CrNiFe<sub>4</sub>O<sub>8</sub> (space group Imm2) by PBE+U -> net magnetic moment 1.00 μB/atom
BaHfTi<sub>2</sub>O<sub>7</sub> (space group Imma), under an applied pressure of 8 GPa by DFT-PBEsol -> hole mass (harmonic mean over directions) 0.726 m_e
L12 MnNi<sub>3</sub> (space group Pm-3m), under uniaxial strain of +2% in the [111] direction by DFT-PBE -> net magnetic moment 1.21 μB/atom; vs experimental value: unstrained MnNi3 (Cu3Au(L1_2) type, ordered, Pm-3m): saturation moment per atom 1.1 μB (extrapolated to 0 K, highest reported value)
Rb<sub>3</sub>FeV<sub>2</sub>O<sub>8</sub> (space group P-3m1) by PBE+U -> largest spin moment on one atom 4.330 μB
Tl (space group P6<sub>3</sub>/mmc), (0001) biaxial strain, ε = +1% by DFT-PBE (remark: doubtful: the k-mesh, or the interpolation on it, may be too coarse) -> volume 31.9 Å³/atom; vs experimental value: unstrained Tl (P63/mmc): volume 28.57 Å³/atom (297 K, diffraction)
1T-SnSSe by optB88-vdW -> elastic constant C33 30.50 GPa, elastic constant C44 10.03 GPa
TaNb5As2P4 (space group Imm2), +1% biaxial strain in the (001) plane by DFT-PBEsol -> energy relative to the unstrained cell 3.541 meV/atom, mean in-plane stress, positive in tension 3.635 GPa
MnSnSe3 (space group R3), no spin by DFT-PBE -> lattice constant a 6.814 Å, lattice constant c 16.81 Å, density 6.052 g/cm³, mean distance to the nearest neighbour 2.510 Å